crystal  space group  system  functional  remark  theoretical energy gap [eV]  experimental value
SrBiS2Cl  C2/m  -  DD-r2SCANH  -  3.24  -
WZ AlAs  -  -2.4% uniaxial strain along [0001]  DFT-LDA  -  1.40  unstrained AlAs (phase not stated): band gap = 2.2 eV (at 0 or 4 K)
Cu3 In2 Ni1  P$\bar{3}$m1  -1.2% biaxial strain in the (10-10) plane  r2SCAN meta-GGA  -  0.00  -
AgYZn4  P6/mmm  -  HSE06 hybrid DFT  -  0.00  -
ZnMn2SnO6  R3  -  B1WC  -  1.62  -
Be1 Cd1 Mg2 Te4  P$\bar{4}$2m  -  HSE06 hybrid DFT  -  2.64  -
gamma-Mg$_{2}$GeO$_{4}$  -  -3% uniaxial strain along [001]  HISS  -  6.70  Mg2GeO4 (spinel, Fd-3m): optical gap = 5.1 eV (film, spectroscopic ellipsometry)
Hf1 N4 V1 Zr2  P2/m  on the lattice of HfZr2TaN4  HSE06 hybrid DFT  -  0.00  -
Ag2 Cd1 Se4 Si1  I$\bar{4}$2m  -0.5% uniaxial strain along [001]  HSE06 hybrid DFT  -  1.35  -
ordered Ge$_{0.4}$Si$_{0.6}$  Imm2  -  HSE06 hybrid DFT  -  0.93  -
SnS2  I4/mcm  -  HSE06 hybrid DFT  -  0.00  SnS2 (P-3m1): band gap = 2.34 eV (indirect absorption edge at 5-300 K)
RhNi  P4/mmm  -  WC  -  0.00  -
Ca2 I1 P1  R$\bar{3}$m  -  HSE06@PBE  -  2.43  -
NaLiNb2O4  P-6m2  2 + 2 superlattice  PBEsol0  doubtful: differences from other cells or methods may come from unequal k-meshes, smearings or other settings  3.08  -
PbZnSSe  P3m1  -  HSEsol  -  1.91  -
AgAlSe2  P3m1  -0.5% biaxial strain in the (0001) plane  B3PW91  -  2.07  unstrained AgAlSe2 (chalcopyrite, I-42d): band gap = 2.55 eV
Ga1 Ti3 Zn2  Cmmm  -  WC  -  0.00  -
MgZn5S4Se2  P3m1  +2% biaxial strain in the (0001) plane  HSE06 hybrid DFT  -  2.73  -
ordered Mg$_{0.5}$Zn$_{0.5}$CuGa  P$\bar{3}$m1  on the lattice of MgIr2ZnGa2  HSE06 hybrid DFT  -  0.00  -
Pt5 W1  P$\bar{6}$2m  +3% uniaxial strain along [1-100]  HSE06 hybrid DFT  -  0.00  -
kesterite Cu2ZnGeS4  I-4  -3% biaxial strain in the (110) plane  PBE0-1/3  -  3.46  unstrained Cu2ZnGeS4 (I-4): band gap = 2.07 eV (300 K, optical transmission)
Co1 Si1  Pnma  -  PBEsol+DMFT  -  0.00  -
Ge11C  P3m1  -  GGA-PBEsol  -  0.00  -
Cd1 F2 I2 Rb2  I4/mmm  -1% biaxial strain in the (001) plane  rev-vdW-DF2  -  2.20  -
Mg2AgAlSe4  I-42m  -  r2SCAN meta-GGA  -  2.38  -
Al1 P1 S1 Zn1  R3m  +2% biaxial strain in the (10-10) plane  PBEsol+U  -  1.84  -
Nb6 Ni1 Rh1  Pm$\bar{3}$  -  DFT-LDA  -  0.00  -
O1 Ta6  C2/m  +1.2% biaxial strain in the (001) plane  HSE12s+SOC  -  0.00  -
Mg2C  Fm-3m  -  HSE06 hybrid DFT  -  1.40  -
Co4 Sn1 Y1  Cmmm  -  r2SCAN meta-GGA  -  0.00  -
C7 Mo2 Si2 Ti3  R3m  -  HSE06 hybrid DFT  -  0.00  -
ordered InP$_{0.75}$Sb$_{0.25}$  Pmm2  -  HISS+SOC  -  0.94  -